DFT results

## Sr$_{3}$ZrNb$_{2}$O$_{9}$ (P$\bar{3}$m1)
DFT (r2SCAN) results
formation energy: -3.23 eV/atom

## MgH2O2, Cd substituting for Mg in a sheet, 1 in 7
DFT (PBEsol) results
VBM depth below vacuum: 4.21 eV

## Ba$_{2}$IrO$_{4}$ (I4/mmm)
DFT (LDA) results
a-axis length: 3.962 Å
cell length c: 13.07 Å
density: 8.597 g cm⁻³
average distance from each atom to its closest neighbor: 2.172 Å
shortest interatomic distance d$_{min}$: 1.981 Å
experimental value: a = 4.03, c = 13.333 Å (K2NiF4-type layered perovskite, tetragonal)

## Pt$_{2}$GeSi(010) surface (P2$_{1}$/m), 7.3 Å film
DFT (LDA) results
electronic density of states near the Fermi level (within about 0.2 eV): 0.407 states/eV per atom

## ZnP$_{2}$O$_{6}$ (zinc metaphosphate) (C2/c), (001) slab, 9.5 Å film
HSE06@PBE results
electron affinity (EA): 4.34 eV

## HfZrC2 (P4/mmm), neutral Zr-on-Hf antisite, 32-atom cell
DFT (PBE) results
mean outward relaxation of the nearest neighbours around the defect: 0.013 Å
largest displacement magnitude among host-lattice atoms: 0.013 Å

## TaSi$_{2}$ (tantalum disilicide) (P3$_{2}$12), neutral vacancy on the tantalum sublattice (VTa), 27-atom cell
DFT (r2SCAN) results
mean outward relaxation of the nearest neighbours around the defect: -0.074 Å
largest displacement magnitude among host-lattice atoms: 0.170 Å

## Ta2Se (P4/nmm)
DFT (PBE) results
a-axis length: 3.390 Å
cell length c: 10.61 Å
density: 12.01 g cm⁻³
average distance from each atom to its closest neighbor: 2.749 Å
shortest interatomic distance d$_{min}$: 2.702 Å
experimental value: a = 3.375, c = 9.832 Å (diffraction)

## orthorhombic MgGeN2 (Pna21)
DFT (LDA) results
atomic volume: 11.5 Å³ per atom

## β-moly disilicide(0001) surface (P6$_{2}$22), 8.8 Å film
hybrid DFT (HSE06) results
calculated bandgap energy: 0.00 eV

## HgS (mercury(II) sulfide) (P3$_{2}$21), iodine at the sulfur position (IS), 1 in 12
PBE+D3 results
remark: doubtful: it includes the strain energy of another functional's geometry
energy of substitution: 0.63 eV

## CsRbCl$_{2}$(10$\bar{1}$0) surface (P$\bar{3}$m1), 4.0 Å film
DFT (PBE) results
VBM depth below vacuum: 5.97 eV